[r²SCAN] Y6BiO12 (space group R-3): largest site-resolved magnetic moment = 0.16 μB, magnetization = 0.04 T, Fermi-level spin polarization magnitude = 100 %, min(E_non-FM) − EFM = 14 meV per magnetic atom
[r2SCAN+rVV10] Sc8Te (space group I4/mmm): largest site-resolved magnetic moment = 0.30 μB, magnetization = 0.01 T, Fermi-level spin polarization magnitude = 13 %
[r²SCAN] Fe5Co (space group P-3m1): largest site-resolved magnetic moment = 2.86 μB, magnetization = 2.53 T, Fermi-level spin polarization magnitude = 61 %, min(E_non-FM) − EFM = 237 meV per magnetic atom
[r2SCAN+rVV10] La3MnGaSe7 (space group P6_3): largest site-resolved magnetic moment = 4.32 μB, magnetization = 0.00 T, min(E_non-FM) − EFM = -77 meV per magnetic atom
[GGA-PBEsol] Zr36CrGe17N18 (space group Amm2) (remark: the magnetic order is undecided): largest site-resolved magnetic moment = 2.61 μB, magnetization = 0.00 T, Fermi-level spin polarization magnitude = 0.00 %, min(E_non-FM) − EFM = -3 meV per magnetic atom
[r²SCAN] FePd5As (space group P4/mmm): largest site-resolved magnetic moment = 3.66 μB, magnetization = 0.00 T, Fermi-level spin polarization magnitude = 0.00 %, min(E_non-FM) − EFM = -42 meV per magnetic atom
[r²SCAN] TbFeSi (space group P4/nmm) (remark: 4f moments left out): largest site-resolved magnetic moment = 2.37 μB, magnetization = 0.00 T, Fermi-level spin polarization magnitude = 0.00 %, min(E_non-FM) − EFM = -31 meV per magnetic atom; vs measured: saturation moment per atom 1.37 μB (PbFCl type)
[r²SCAN] Mn3Fe5 (space group Cmmm): largest site-resolved magnetic moment = 3.41 μB, magnetization = 1.87 T, Fermi-level spin polarization magnitude = 55 %, min(E_non-FM) − EFM = -79 meV per magnetic atom
[r²SCAN] LaCo2As2 (space group I4/mmm): largest site-resolved magnetic moment = 1.04 μB, magnetization = 0.27 T, Fermi-level spin polarization magnitude = 2 %, min(E_non-FM) − EFM = 6 meV per magnetic atom; vs measured: net moment 0.176 μB/atom (with 1.98 Co atoms per formula unit, at 10 K, from the magnetisation in a field, on a polycrystal)
[r2SCAN+rVV10] Cd3W(H2PO3)8·4H2O (space group P1) (remark: the magnetic order is undecided): largest site-resolved magnetic moment = 1.06 μB, magnetization = 0.04 T, min(E_non-FM) − EFM = 0.0 meV per magnetic atom
[r²SCAN] CoHf6N4 (space group Cmcm): largest site-resolved magnetic moment = 0.81 μB, magnetization = 0.00 T, Fermi-level spin polarization magnitude = 0.00 %, min(E_non-FM) − EFM = -5 meV per magnetic atom
[r²SCAN] Ba2UO3N (space group Immm): largest site-resolved magnetic moment = 0.93 μB, magnetization = 0.00 T, min(E_non-FM) − EFM = -19 meV per magnetic atom
[r²SCAN] Gd2MoO6 (space group C2/c) (remark: the magnetic order is undecided): largest site-resolved magnetic moment = 6.85 μB, magnetization = 0.00 T, min(E_non-FM) − EFM = -2 meV per magnetic atom
[r2SCAN+rVV10] Au3In20TiSe32 (space group Fmm2) (remark: the magnetic order is undecided): largest site-resolved magnetic moment = 1.32 μB, magnetization = 0.00 T, Fermi-level spin polarization magnitude = 0.00 %, min(E_non-FM) − EFM = -2 meV per magnetic atom
[HSE] PdIn26N27 (space group F-43m) (remark: the magnetic order is undecided): largest site-resolved magnetic moment = 1.22 μB, magnetization = 0.04 T
[r²SCAN] ZrAl3-type MnPd3: largest site-resolved magnetic moment = 4.20 μB, magnetization = 0.00 T, Fermi-level spin polarization magnitude = 0.00 %, min(E_non-FM) − EFM = -35 meV per magnetic atom; vs measured: ordered moment 4.1 μB (tetragonal, for Mn, 77 K)